Q: What does DFT (LDA) give for Mg2Cu3S4Te [R3m] (uniaxial strain ∥ [0001]: -3%)?
A: The electronic density of states near the Fermi level (within about 0.2 eV) is 0.663 states/eV per atom, the E_strained − E_unstrained is 5.358 meV per atom and the tension-positive uniaxial stress is -2.553 GPa.

Task: estimate the HISS result for CdHgTe2 [Pmm2].
Answer: calculated band gap Eg 1.00 eV

Task: estimate the optB88-vdW result for D022-Mn3Ga [I4/mmm] (uniaxial strain ∥ [001]: +2%).
Answer: electronic density of states near the Fermi level (within about 0.2 eV) 0.786 states/eV per atom, ⟨vF⟩ 2.856 10⁵ m/s, spin polarization near the Fermi level -55.98 % and max. atomic spin moment ms 2.952 μ_B
In experiments on unstrained Mn3Ga (I4/mmm), the ordered moment is 3 μB (powder, for Mn, neutron diffraction).

Task: estimate the DFT (r2SCAN) result for SrMg5P4 [P-3m1].
Answer: electron effective mass m* 0.47 m_e

Task: estimate the r2SCAN+D3(BJ)-ATM result for KNaGe2H6 [Pm].
Answer: V/N 14.8 A^3/atom

Task: estimate the hybrid DFT (HSE06) result for YInS2 [R3m].
Answer: calculated band gap Eg 1.58 eV

Task: estimate the OFR2 result for Mg2Pd2Al [C2/m].
Answer: V/N 17.1 A^3/atom

Task: estimate the PBEsol+D3(BJ) result for InGaAs2 [Cm] (remark: doubtful: the gap is so narrow that the bands may be crossed or inverted).
Answer: calculated minimum vertical band gap 0.042 eV
In experiments on Ga0.5In0.5As (alloy, F-43m), the band gap is 0.72 eV (polycrystal, 300 K, direct, n = 5e16 to 2.5e18 cm-3, photoconductivity).